DFT results

1. Bi2TeO6 (Aea2, orthorhombic), +1.5% biaxial strain in the (001) plane: PBEsol conduction-band effective mass 0.46 m₀
2. Sn2As2Se5 (P-3m1, trigonal): MACE-MPA-0+D3(BJ) (machine-learned potential) polycrystalline shear modulus in the Voigt-Reuss-Hill approximation 18.39 GPa, VRH-averaged elastic modulus E 47.48 GPa, elastic stiffness coefficient c11 73.75 GPa, elastic stiffness coefficient c12 26.98 GPa, elastic stiffness coefficient c13 28.79 GPa, elastic stiffness coefficient c33 39.59 GPa
3. Pt2Pd3Cu (P4/mmm, tetragonal), +0.8% uniaxial strain along [100]: r2SCAN cell parameter along the c axis 11.25 Å, density 14.78 g/cc, average distance from each atom to its closest neighbor 2.683 Å, minimum distance from Cu to its nearest neighbors 2.604 Å, largest Cu–ligand distance in the first coordination shell 2.788 Å, mean transverse strain ε_trans -0.304 %
4. NpCl3 (P63/m, hexagonal): MS0 (remark: doubtful: the run may have ended in a false, metastable or unconverged electronic or spin state) volume per atom 25.1 Å³ per atom; vs measured: volume 25.36 Å³/atom (diffraction)
5. Gd4BiSbN4 (P4/mmm), on the lattice of Gd4BiSbO4: PBEsol elastic stiffness coefficient c13 44.95 GPa, elastic stiffness coefficient c33 51.18 GPa, elastic stiffness coefficient c44 19.26 GPa, largest local magnetic moment (spin contribution) 6.698 μ_B, Poisson's ratio (Voigt–Reuss–Hill average) 0.336, polycrystalline longitudinal elastic wave velocity vl 3.070 km s⁻¹
6. Ga2O3 (Pnma, orthorhombic), +2.25% uniaxial strain along [100]: rev-vdW-DF2 volume per atom 11.7 Å³ per atom; vs measured: unstrained Ga2O3 (C2/m): volume 10.44 Å³/atom (273 K, diffraction)
7. BaTiSe3 (P3m1, trigonal): r2SCAN computed smallest direct gap 0.809 eV; vs measured: BaTiSe3 (P31c): band gap 0.2 eV (lowest absorption edge in polarised infrared transmission)
8. Cr3PtAu4 (P2/m, monoclinic), +1.2% uniaxial strain along [100]: HSE06 density of states N(E) averaged over approximately EF ± 0.4 eV 0.315 states/eV per atom, largest local magnetic moment (spin contribution) 3.942 μ_B
9. Mg2CoZn3 (R-3m, rhombohedral): HSE06 density of states N(E) averaged over approximately EF ± 0.2 eV 0.429 states/eV per atom, polycrystalline shear modulus in the Voigt-Reuss-Hill approximation 53.83 GPa, VRH-averaged elastic modulus E 134.1 GPa, elastic stiffness coefficient c11 151.6 GPa, elastic stiffness coefficient c12 58.86 GPa, elastic stiffness coefficient c13 45.56 GPa
10. La2Ru2SnSi (P4mm): revTPSS density of states N(E) averaged over approximately EF ± 0.2 eV 0.821 states/eV per atom
11. NiSn8 (P-62m, hexagonal): r2SCAN density 7.280 g/cc, average distance from each atom to its closest neighbor 2.882 Å, a 8.154 Å, cell parameter along the c axis 3.994 Å, avg. NN distance at the Ni site (9 neighbors) 2.772 Å
12. NpIr2 (R-3m, rhombohedral): PBEsol+SOC density of states N(E) averaged over approximately EF ± 0.4 eV 1.945 states/eV per atom, largest local magnetic moment (spin contribution) 2.609 μ_B, highest atom-resolved orbital moment mL in absolute value 2.333 μ_B; vs measured: NpIr2 (cubic Laves phase (MgCu2 type), Fd-3m): ordered moment 0.6 μB (for Np, neutron diffraction or Mössbauer)
13. NiCo2Ge2 (P4/mbm, tetragonal): r2SCAN density of states N(E) averaged over approximately EF ± 0.2 eV 0.671 states/eV per atom
14. ordered Mg0.25Hg0.75S0.5Se0.5 (R3m, rhombohedral), -1% biaxial strain in the (0001) plane: LDA volume per atom 25.3 Å³ per atom
15. Ce2RhGe (P21/m, monoclinic): MACE-MPA-0 (machine-learned potential) (remark: without LO-TO splitting) top zone-centre optical mode 147 cm^-1
16. SnH3BrClF (Pnma, orthorhombic): r2SCAN+rVV10 (remark: doubtful) conduction-band effective mass 2.95 m₀